How well do first-principles methods describe trigonal LaF3?

### C13
| source | value | notes |
|---|---|---|
| r²SCAN | 63.2 GPa | calculated |
| measured | 59 GPa | single crystal, 298 K |

### Density
| source | value | notes |
|---|---|---|
| r²SCAN | 5.94 g/cm³ | calculated |
| r2SCAN+rVV10 | 6.02 g/cm³ | calculated |
| measured | 5.94 g/cm³ | given as specific gravity |
| measured | 5.9 g/cm³ | hexagonal, 298 K |

### Lattice thermal conductivity at 300 K
| source | value | notes |
|---|---|---|
| r²SCAN | 1.5 W/(m K) | calculated |
| measured | 5.1 W/(m K) | thermal conductivity, hexagonal, 300 K |

### Poisson's ratio
| source | value | notes |
|---|---|---|
| r²SCAN | 0.33 | calculated |
| measured | 0.32 | - |

### Young's modulus
| source | value | notes |
|---|---|---|
| r²SCAN | 117 GPa | calculated |
| measured | 120 GPa | - |

### Formation energy
| source | value | notes |
|---|---|---|
| r²SCAN | -4.508 eV/atom | calculated |
| r2SCAN+rVV10 | -4.559 eV/atom | calculated |
| measured | -1732 kJ/mol, or -4.488 eV/atom | formation enthalpy |
| measured | -1699 kJ/mol, or -4.402 eV/atom | formation enthalpy |
| measured | -405 kcal/mol, or -4.39 eV/atom | formation enthalpy, 298 K |
| measured | -1763.9 kJ/mol, or -4.5704 eV/atom | formation enthalpy |

### Volume
| source | value | notes |
|---|---|---|
| r2SCAN+rVV10 | 13.51 Å³/atom | calculated |
| r²SCAN | 13.69 Å³/atom | calculated |
| measured | 13.69 Å³/atom | diffraction |
| measured | 13.80 Å³/atom | diffraction |

### Static dielectric constant
| source | value | notes |
|---|---|---|
| r²SCAN | 14.9 | calculated |
| measured | 13 | hexagonal |

### Shear modulus
| source | value | notes |
|---|---|---|
| r²SCAN | 44.2 GPa | calculated |
| measured | 46 GPa | - |

### Bulk modulus
| source | value | notes |
|---|---|---|
| r²SCAN | 113 GPa | calculated |
| measured | 104.9 GPa | tysonite |
| measured | 100 GPa | - |